When potassium jarosite (KFe3(SO4)2(OH)6) is calculated with r2SCAN+U, the modulus of rigidity (G) is 39.6 GPa, the elastic modulus (E) is 95.4 GPa, the Poisson's coefficient ν is 0.20, the ρ is 3.12 g/cm^3, the bulk modulus is 48.8 GPa and the elastic anisotropy (universal index) is 0.63. Experiment gives KFe3(SO4)2(OH)6 (R-3m) a density of 3.09 g/cm³ (jarosite). When C3H12N12O2 (space group P-1) is calculated with r2SCAN+rVV10, the mean atomic volume is 9 Å3/atom. In experiments on it, the volume is 9.03 Å³/atom (173 K, diffraction).